DFT (PBEsol) predicts that HfVO4 (Pmn21) has a density of states N(E) averaged over approximately EF ± 0.4 eV of 0.406 states/eV per atom, a spin polarization around the Fermi energy of 94.63 %, a largest atomic spin magnetic moment of 0.965 μB and a total energy with respect to the P21/c structure of 15.41 meV per atom.
SevenNet-l3i5 (machine-learned potential) gives NaLaHf2O6 (I-42m) (-1% uniaxial strain along [001]) a strain energy per atom of 1.297 meV per atom and a uniaxial stress (+ tensile, − compressive) of -3.126 GPa.
MACE-MPA-0 (machine-learned potential) predicts that ordered ZnIn0.5Al1.5O4 (R-3m) has a lowest Γ-point phonon frequency excluding acoustic modes (imaginary reported as negative) of 128.5 cm-1.
DFT (PBEsol) predicts that CoPd2NiAl4 (I4mm) has a ρ_calc of 7.055 g/cm^3, a mean nearest-neighbor separation of 2.528 Å, a lattice parameter a of 4.139 Å, a c-axis length of 12.05 Å and an avg. NN distance at the Pd site (12 neighbors) of 2.683 Å.
DFT (LDA) gives Na2Mn3VO8 (R-3m) a density of states N(E) averaged over approximately EF ± 0.4 eV of 0.548 states/eV per atom, a spin polarization around the Fermi energy of -5.08 % and a largest atomic spin magnetic moment of 2.619 μB.
DFT (PBE) predicts that rock-salt silver chloride (under uniaxial strain of +1.6% in the [001] direction, other dimensions fixed) (remark: without LO-TO splitting) has a highest Γ-point phonon frequency of 92 cm-1. Experiment gives unstrained AgCl (Fm-3m) a highest zone-centre phonon of 105 cm⁻¹ (290 K, far-infrared reflection).
DFT (PBE) gives a two-dimensional (2D) nanosheet of ordered W0.5Mo0.5O3 (εyy = +2%, other strain components zero, y in-plane and ⊥ shortest lattice vector) an effective mass of electrons of 0.69 m_0.
PBE+D3(BJ) gives ordered BeI1.25Br0.75 (P1) (1.5 GPa) a volume of 28 Å3/atom.
PBE+D3(BJ) predicts that VBrCl (Cm) (1.5 GPa) has a lattice parameter a of 5.958 Å, a lattice parameter b of 3.644 Å, a c-axis length of 5.832 Å, a ρ_calc of 4.365 g/cm^3, a mean nearest-neighbor separation of 2.493 Å and a shortest bond length from Cl to its first coordination sphere of 2.458 Å.
PET-OMat-S (machine-learned potential) gives Ga3Al3P5Sb (P3m1) a G_Hill of 40.07 GPa, a Young's modulus (Voigt–Reuss–Hill average) of 100.8 GPa, an elastic tensor component C11 of 122.6 GPa, an elastic tensor component C12 of 46.28 GPa, an elastic tensor component C13 of 33.74 GPa and an elastic tensor component C33 of 153.7 GPa.
DFT (PBEsol) gives Zr3PtSi4 (Pm) an E_form of -0.8 eV/atom.
PBE+D3(BJ) gives ordered Sb2Se1.5Te1.5 (Pmn2_1) (+1% (010) biaxial strain, out-of-plane dimension fixed) (remark: doubtful) an effective mass of electrons of 0.18 m_0.
DFT (PBEsol) gives HfSi5C6 (P3m1) a harmonic mean of the directional hole effective masses of 0.806 m_0.
AM05 gives PbFCl (F-43m) a volume of 23 Å3/atom. In the lab, PbFCl (P4/nmm) shows a volume of 20.32 Å³/atom (diffraction).
DFT (PBEsol) gives MgSO (R3m) (-0.8% (0001) biaxial strain) an ε⊥ (normal to the (0001) plane) of 0.341 %.
hybrid DFT (HSE06) predicts that TiSiC2 (R3m) has a theoretical minimum direct band gap of 2.220 eV.